cadmium mercury zinc telluride CdHgZnTe3 (Imm2), (010) surface plane, 9.0 Å film | GGA-PBEsol | calculated band gap: 1.12 eV
ordered TiSi0.5Ge0.5 (010) (C2/m), 3.7 Å film | GGA-PBE | mean distance to the nearest neighbour: 2.626 Å | distance between the film's outermost nuclei: 2.379 Å | shortest distance between two atoms: 2.543 Å
TiSi5C6 (P3m1), neutral silicon vacancy (V_Si) (site 2 of 5), 48-atom cell, from the pure elements | GGA-PBEsol | defect formation energy: 6.94 eV
ScBC, (11-20) thin film, about 7 Å thick, with Hf for the outermost Sc | HSE | calculated band gap: 0.00 eV
Mn-Cu-Zn compound MnCuZn2 (P4/mmm), (110) surface plane, 7.7 Å film | LDA (remark: doubtful: it includes the strain energy of another functional's geometry) | surface energy: 2.29 J/m2
ferrite (Fe), (001) surface plane, 8.5 Å film | WC | net moment: 2.60 μB/atom
Hf3SeS5 (P31m), sheet, 2 layers | LDA | electron affinity: 5.47 eV
chalcopyrite MgSiAs2 (I-42d) | HSEsol | calculated widest gap near the Fermi level: 1.761 eV | calculated gap between filled and empty levels: 1.761 eV; vs experiment: band gap 1.83 eV
ordered Zn0.5Hg0.5S0.75Se0.25 (Pmm2), neutral sulfur vacancy (V_S) (site 2 of 2), 32-atom cell | GGA-PBE | mean outward shift of the defect site's first shell of neighbours: -0.069 Å | largest shift of a host atom: 0.722 Å
ordered Al0.6Ga0.4Sb (C2) | GGA-PBEsol | density: 4.743 g/cm³ | mean distance to the nearest neighbour: 2.655 Å | lattice constant a: 13.74 Å | lattice constant b: 6.147 Å | lattice constant c: 9.719 Å | β of the conventional cell: 135.0 °
MoSeS (C2/m), nanosheet, 2 layers | PBE+D3(BJ) | calculated band gap: 1.12 eV; vs experiment: MoSeS (Janus 1H monolayer, P3m1): optical gap 1.75 eV (monolayer, 77 K, photoluminescence)
chalcopyrite MgSnAs2 (I-42d), neutral arsenic vacancy (V_As), 32-atom cell | GGA-PBEsol | mean outward shift of the defect site's first shell of neighbours: -0.027 Å | largest shift of a host atom: 0.378 Å